LaCoC (P42/mmc), Gd substitutional on La, 1/8 substitution by r²SCAN-L => DOS near E_F (about ±0.4 eV) 0.672 states/eV per atom, spin polarisation near the Fermi level -2.18 %, net spin magnetic moment per cell 7.185 Bohr magnetons, largest single-site spin moment (m_max) 6.751 Bohr magnetons
α-SnS (Pnma), As substituting for S, 1 in 16 by r²SCAN => energy of substitution 1.69 eV
aluminum orthoniobate (AlNbO4) (C2/c) by GGA-PBEsol => v_t (polycrystal) 4.240 km/s, Θ_D (elastic) 669.5 K
SbSeCl (R-3m) by PBEsol+D3(BJ) => harmonic average of the effective mass of holes over crystal directions 1.271 m_e
ZnAl2SnN4 (Pm), Bi substituting for Sn, 1 in 4 by HSE => energy of substitution 3.08 eV
MgScNb2N4 (P2/m), neutral Sc vacancy, 32-atom cell, from the pure elements by GGA-PBEsol => ΔE_f 4.57 eV
Ba3SrFe2O9 (P-3m1), neutral Fe vacancy, 45-site supercell by HSE (remark: not the ground state) => computed largest gap near E_F 0.710 eV, computed energy gap between occupied and unoccupied states 0.353 eV, net spin magnetic moment per cell 20 Bohr magnetons, largest single-site spin moment (m_max) 2.788 Bohr magnetons
Ti4C (10-11) surface (R-3m), 7.7 Å thick film by HSE => computed energy gap 0.00 eV
Cu2HgI4 (P-42m), S substituting for I, 1 in 16 by HSE (remark: doubtful: a missing or small moment may come from starting with too little spin, or none) => computed largest gap near E_F 1.379 eV, computed energy gap between occupied and unoccupied states 0.000 eV [experiment: Cu2HgI4 (I-42m): band gap 1.96 eV (film, optical measurement)]
Ga2GeO5 (Cmcm), (010) surface, 9.8 Å film by HISS => electron affinity χ 4.69 eV
Ir2Ni (I4/mmm), (101) surface, 10.4 Å film by r²SCAN => vacuum work function 4.91 eV
Pt3PdSe8 (R-3m), two-dimensional structure, 1-layer slab by rev-vdW-DF2 => ΔH_f -0.23 eV atom⁻¹
FePt2Ni (P4/mmm), Co substitutional on Fe, 1/8 substitution by PBEsol+DMFT => largest persistent d-electron local moment in the paramagnet 2.822 Bohr magnetons, largest instantaneous d-shell magnetic moment 2.986 Bohr magnetons
Ge2STe (P21/m), (110) surface, 6.6 Å film by GGA-PBEsol => computed energy gap 0.94 eV
Hf3NbCN2 (Imm2), (100) surface, 11.1 Å film by v2-sregTM => vacuum work function 3.20 eV
Ti2Ag3 (P4/nmm) by GGA-PBEsol => computed energy gap 0.00 eV
Ti2Ru4PtAl3 (11-20) surface (R3m), 4.3 Å thick film by HSE12 => vacuum work function 4.61 eV
Ga4Al4N7P (Cm), neutral interstitial P, 32-site supercell by r²SCAN => computed largest gap near E_F 0.375 eV, computed energy gap between occupied and unoccupied states 0.000 eV
zinc tungsten oxide (ZnWO4) (P2/c) by AM05 => computed largest gap near E_F 2.778 eV, computed energy gap between occupied and unoccupied states 2.778 eV
ordered Hf0.5Ti0.5Se1.5Te0.5 (Pm) by HSE06+D3(BJ) => DOS near E_F (about ±0.4 eV) 0.134 states/eV per atom
BaLaNi2As2 (11-20) surface (P-3m1), 4.1 Å thick film by MACE-MPA-0 (machine-learned potential) => E_surf 0.84 J/m²
ordered WSe1.5Te0.5 (Pmm2), Sb substitutional on Te, 1/4 substitution by HSE => computed largest gap near E_F 0.888 eV, computed energy gap between occupied and unoccupied states 0.000 eV
MgCuAgZn6 (Cm) by HISS (remark: doubtful: it includes the strain energy of another functional's geometry) => energy of mixing ΔE_mix (reference states: MgCu2Zn6 and MgAg2Zn6, both in space group C2/m) 8.130 meV atom⁻¹
Ag2CuSnSe4 (I-4), Au substitutional on Cu, 1/4 substitution by PET-OMat-S (machine-learned potential) => energy of substitution 0.51 eV